compound, space group, system, functional, E_f [eV/atom], experiment
HfGdN2, "Fd-3m, no. 227", -, DFT-PBE, -1.68, -
PtAl3, Cmcm, -, DFT-r2SCAN, -0.72, -
InCu3K2S4, "C222, no. 21", -, DFT-PBE, -0.61, -
CdMnCrO4, C2/c, -, r2SCAN+U, -1.98, -
NeSrTa2O6, P4/mmm, -, DFT-HSE06, -2.76, -
Cr2KF6, "P212121, no. 19", -, r2SCAN+U, -2.92, -
ReKCl4, "P4/mmm, no. 123", -, DFT-r2SCAN, -1.34, -
PdAg2F6, "P-3m1, no. 164", -, DFT-r2SCAN, -1.40, -
RbNi2Se2, I4/mmm, -, DFT-r2SCAN, -0.63, -
ScCo2, Fd-3m, -, DFT-r2SCAN, -0.28, "formation enthalpy -97.49 kJ/mol (powder, direct synthesis calorimetry)"
AuThAs2, "I4/mmm, no. 139", -, DFT-r2SCAN, -0.86, -
VMnCsO4, "R-3m, no. 166", -, PBE+U, -2.37, -
Rb2O, "P63/mmc, no. 194", -, DFT-r2SCAN, -0.94, "Rb2O (Fm-3m): formation enthalpy -82.9 kcal/mol, or -1.2 eV/atom (298 K)"
GeAs2, "Pbam, no. 55", -, r2SCAN+rVV10, -0.06, -
Pa2Ca3Si10, "R-3m, no. 166", -, DFT-r2SCAN, -0.36, -
HoO3H3, "Imm2, no. 44", -, r2SCAN+rVV10, -2.04, -
Pt3La2Ge5, "Cmc21, no. 36", -, DFT-r2SCAN, -0.82, -
Bi2Ba3O7, "I4/mmm, no. 139", -, DFT-r2SCAN, -2.12, -
Ir7Ta, "Fm-3m, no. 225", -, DFT-r2SCAN, -0.33, -
Au2PbBr4, "P-1, no. 2", -, r2SCAN+rVV10, -0.48, -
Co2LuTlO6, "Pmc21, no. 26", -, DFT-r2SCAN, -1.79, -
Zn26Sr49, "P2/m, no. 10", treated as non-magnetic, DFT-r2SCAN, -0.12, -
Ba2RhTaSe6, P-3m1, -, DFT-r2SCAN, -1.41, -
Ba5Sb3H, P63/mcm, -, DFT-PBE, -1.00, -
PdYBC, "P4/nmm, no. 129", -, r2SCAN+rVV10, -0.64, -
ZnAgMgLa, "F-43m, no. 216", -, DFT-r2SCAN, -0.30, -
Cs2KMnO4, P21/m, -, DFT-r2SCAN, -1.90, -
OsZrP, "P-62m, no. 189", treated as non-magnetic, DFT-PBE, -0.94, -
CuLa2PbO6, "P21/c, no. 14", -, DFT-r2SCAN, -2.29, -
Ni4Be5P, R-3m, -, DFT-r2SCAN, -0.34, -
IrGdNaH6, "F-43m, no. 216", -, DFT-r2SCAN, -0.54, -
SrMgPd, Pnma, -, DFT-PBE, -0.55, -